Simulation summary

Within SevenNet-l3i5 (machine-learned potential), a neutral missing C atom in GeSi₄C (space group Imm2) (30-atom cell, from the pure elements) (remark: doubtful: it relaxed to a cell whose proportions differ from the given one's by over 8%) is found to have an energy of formation of 0.11 eV. Within LDA (VWN), the (11-20) facet of ReRu intermetallic (space group R-3m) (9.5 Å film) is found to have a N(E) within ~0.2 eV of E_F of 1.020 states/eV per atom. Within LDA, ordered Hf₀.₅Zr₀.₅S₂ (space group P-3m1) is found to have a theoretical width of the largest electronic gap close to E_F of 0.698 eV and a theoretical E_LUMO − E_HOMO of 0.698 eV. Within HSE06@PBE, the (010) facet of hafnium molybdenum oxide HfMoO₅ (space group Cm) (7.7 Å film) (remark: doubtful: the cells may differ in a second way, such as a distortion that only some of them made, so their differences needn't come from the stated change) is found to have a theoretical direct gap E_g,dir of 4.127 eV. The (100) facet of Ag₂NiSn intermetallic (space group P4/nmm) (4.2 Å film) was studied in WC, where its theoretical E_gap equals 0.00 eV. Within r²SCAN, CsNaSe (space group F-43m) is found to have a mean atomic volume of 40.6 Å3/atom. Measurements on CsNaSe (P4/nmm) find a volume of 33.56 Å³/atom (diffraction). Within PBE+D3(BJ), a sheet of MoReS2Se2 (space group Cm) (1 layer) is found to have a N(E) within ~0.2 eV of E_F of 0.475 states/eV per atom. Within MACE-MPA-0+D3(BJ) (machine-learned potential), W₂Mo₂Se₇Te (space group Pm) is found to have a bulk modulus B of 55 GPa. A neutral Zn vacancy in ZnCr2O4 (space group I41/amd) (28-atom cell) was studied in r²SCAN, where its net spin magnetisation per cell equals 0.000 μB and its largest atomic spin magnetic moment equals 2.338 μB. Within GGA-PBEsol, a (0001) film of Ni (about 12 Å thick, with Au for the outermost Ni) is found to have a mean nearest-neighbor separation of 2.442 Å, a vertical height h between the lowest and highest atoms of 10.91 Å and a distance from a substituent to the closest unsubstituted atom of the slab of 2.833 Å. Within TPSS, chromium trioxide (space group Ama2) is found to have a theoretical width of the largest electronic gap close to E_F of 2.101 eV and a theoretical E_LUMO − E_HOMO of 2.101 eV. Experiment gives it an optical gap of 2.0 eV (crystalline). Within AM05, the (11-20) facet of ordered Mg₀.₈Cd₀.₂Se (space group R3m) (8.5 Å film) is found to have an ionization energy of 5.95 eV. Within GGA-PBEsol, thorium digermanide (space group I4₁/amd) is found to have a formation energy of -0.58 eV per atom. HfSnS4 (space group P-421m) was studied in TPSS (remark: doubtful: it includes the strain energy of another functional's geometry), where its formation energy equals -0.84 eV per atom. A neutral Mg-on-Zn antisite defect in ordered Mg₀.₅Zn₀.₅Se (space group R-3m) (28-atom cell, from the pure elements) was studied in LDA (remark: doubtful: it includes the strain energy of another functional's geometry), where its energy of formation equals -1.94 eV. Within GGA-PBE, a neutral missing Be atom (site 1 of 10) in Be₂₄HfMn intermetallic (space group C2/m) (26-atom cell) is found to have an average outward breathing displacement of the defect's nearest neighbours of -0.017 Å and a maximum atomic displacement in the host lattice of 0.050 Å.